compound & space group & system & theory & result & measured \\
\hline
AlInP2(11-20) slab & P3m1 & 6.0 Å thick layer & HSE06@PBE & calculated direct band gap 2.130 eV & In0.5Al0.5P (zincblende random alloy, F-43m): smallest direct gap = 2.6 eV (film, low-temperature optical absorption) \\
Sn4S7Se & P1 & neutral Se-on-Sn antisite (site 3 of 4), 24-atom cell, from the pure elements & DFT-LDA & formation energy 1.82 eV & - \\
CsPbBr3 & I4/mcm & (100) surface, 11.9 Å film & GGA-PBE & CBM depth below vacuum 3.25 eV & - \\
TiS2 & P-3m1 & - & WC & average DOS within approximately ±0.4 eV of the Fermi level 0.225 states/eV per atom & - \\